Computed values

r2SCAN+D3(BJ)-ATM+SOC gives the (110) surface of Ag9Cu in P4/m (slab thickness = 13.5 Å) a computed energy band gap of 0.00 eV.
hybrid DFT (HSE06) predicts that a (110) film of Sr4Mg3Zn2 (about 8 Å thick (on the ordered crystal's own axes)) has a computed energy band gap of 0.00 eV.
HSEsol predicts that AgSbH6 in Fm-3m has a computed energy band gap of 0.00 eV.
DFT (r2SCAN) gives the (110) surface of MgHfPtPd in F-43m (slab thickness = 11.4 Å) a computed energy band gap of 0.00 eV.
mTASK gives ordered Mg0.5Cd0.5S0.5Te0.5 in Pmc21 a computed energy band gap of 3.03 eV.
hybrid DFT (HSE06) predicts that Mg4Zr4Pd3Pt5 in Cm has a computed energy band gap of 0.00 eV.
hybrid DFT (HSE06) predicts that In2AlAs2Sb in C2/m has a computed energy band gap of 0.00 eV.
HSE12s gives the (100) surface of ordered Ga0.7Al0.3 in C2/m (slab thickness = 22.2 Å) a computed energy band gap of 0.00 eV.
hybrid DFT (HSE06) predicts that the (110) surface of Zr5Ti4Ir4 in I4/m (14.9 Å film) has a computed energy band gap of 0.00 eV.
DFT (r2SCAN) predicts that Na2CdSiS4 in I-42m has a computed energy band gap of 3.05 eV.
HISS+SOC gives ordered Mg0.4Zn0.6S0.8Se0.2 in Cm a computed energy band gap of 3.68 eV.
DD-PBE0 predicts that Cu3AgAl4O8 in R-3m has a computed energy band gap of 3.49 eV.
hybrid DFT (HSE06) predicts that the (11-20) surface of Hf3O in P6322 (11.0 Å film) has a computed energy band gap of 0.00 eV.
HISS+SOC predicts that the (010) surface of Al3B2P4As in Cm (slab thickness = 3.6 Å) has a computed energy band gap of 2.69 eV.
hybrid DFT (HSE06) gives the (100) surface of Y2Ag2Sn in P4/mbm (slab thickness = 15.2 Å) a computed energy band gap of 0.00 eV.
hybrid DFT (HSE06) gives the (110) surface of Na5Cl4Br in C2/m (11.4 Å film) a computed energy band gap of 5.54 eV.
hybrid DFT (HSE06) predicts that the (110) surface of Co4Zn in I4/m (slab thickness = 11.8 Å) has a computed energy band gap of 0.00 eV.
DFT (PBEsol) predicts that the (100) surface of HfTi2Al2 in P4/mbm (14.7 Å film) has a computed energy band gap of 0.00 eV.
TASK predicts that cadmium(II) sulfide (CdS) in Pmmn has a computed energy band gap of 2.70 eV. Measurements on CdS (P63mc) find a band gap of 2.42 eV.
DFT (PBEsol) predicts that the (0001) surface of ZrTi6Ge4 in R-3m (slab thickness = 14.0 Å) has a computed energy band gap of 0.00 eV.
hybrid DFT (HSE06) predicts that the (10-11) surface of Li2BaCd2Ge2 in R-3m (7.8 Å film) has a computed energy band gap of 0.32 eV.
DFT-LDA predicts that the (010) surface of Ge2Sb2SeTe4 in Cm (slab thickness = 5.9 Å) has a computed energy band gap of 0.82 eV. When Ge2Sb2SeTe4 (alloy, R-3m) is measured, the band gap is 0.59 eV (film, FTIR reflectance and ellipsometry).
DFT (r2SCAN) gives the (001) surface of CsF2 in I4/mmm (7.1 Å film) a computed energy band gap of 0.00 eV.
r2SCAN0 predicts that Cr3MnO8 in Cm has a computed energy band gap of 1.91 eV.